Simulation summary

vdW-DF-cx predicts that Al3B5N8 (space group Pmm2) has a me* of 0.89 m0.

r2SCAN predicts that HfSi3O8 (space group #42) has a me* of 0.67 m0.

HSE06@PBE gives a sheet of ZnBi2Te4 an ionisation energy of 5.2 eV.

PBEsol predicts that TiSiO4 (space group #65) has a me* of 0.83 m0.

PET-MAD-S 1.6 (machine-learned potential) predicts that a 2D form of HfSTe (ε_biax = +2% in plane) has a lowest Γ-point phonon frequency excluding acoustic modes (imaginary reported as negative) of 93.69 cm^-1.

PBEsol predicts that Al6GaP7 (space group #160) (uniaxially strained by +1% along [1-100]) has a computed minimum direct band gap of 2.025 eV.

PBEsol gives Sn3HfO8 (space group #21) (remark: without LO-TO splitting) a highest optical phonon frequency at Γ of 762 cm^-1.

SCAN gives SnTiBa2O6 (space group #123) (uniaxially strained by +1.2% along [001]) (remark: doubtful) a hole eff. mass (directional harmonic avg.) of 1.167 m0.

PBE gives Ta2O5 (space group #59) (ε_biax = +2% in the (100) plane, all other strains zero) a strain energy per atom of 13.48 meV per atom and an average of the two in-plane principal stresses (tension taken as positive) of 7.428 GPa.

MEAM (force field) gives Ni6FeMn (space group #123) (+1.6% [001] uniaxial strain, lateral dimensions fixed) a strain energy per atom of 2.299 meV per atom and a uniaxial normal stress (compression negative) of 4.028 GPa.

r2SCAN predicts that PtHfSi2 (space group #26) has a longest Pt–neighbour distance in the first coordination sphere of 2.635 Å.

LDA predicts that PbGe5 (space group #119) has a lowest Γ-point phonon frequency excluding acoustic modes (imaginary reported as negative) of 47.38 cm^-1.

PBE predicts that rhombohedral Cr2S3 (space group #148) (remark: not the ground state; doubtful: the gap is so narrow that the bands may be crossed or inverted) has a computed VBM–CBM gap of 0.1 eV. In experiments on Cr2S3 (R-3), the band gap is 0.98 eV (powder, UV-Vis absorption).

SevenNet-l3i5 (machine-learned potential) gives NaCl-type ErSb ((111) biaxial strain, ε = -2%) a strain energy per atom of 5.199 meV per atom and an average of the two in-plane principal stresses (tension taken as positive) of -1.429 GPa.

PET-MAD-S 1.6 (machine-learned potential) gives W8SiCN6 (space group #42) (uniaxially strained by -2% along [100]) a V/N of 11 A^3/atom.

r2SCAN predicts that Au2K2GeSe4 (space group #70) has a lowest Γ-point phonon frequency excluding acoustic modes (imaginary reported as negative) of 22.30 cm^-1, an average electronic part of the relative permittivity of 5.644 and an orientationally averaged refractive index in the long-wavelength limit of 2.376.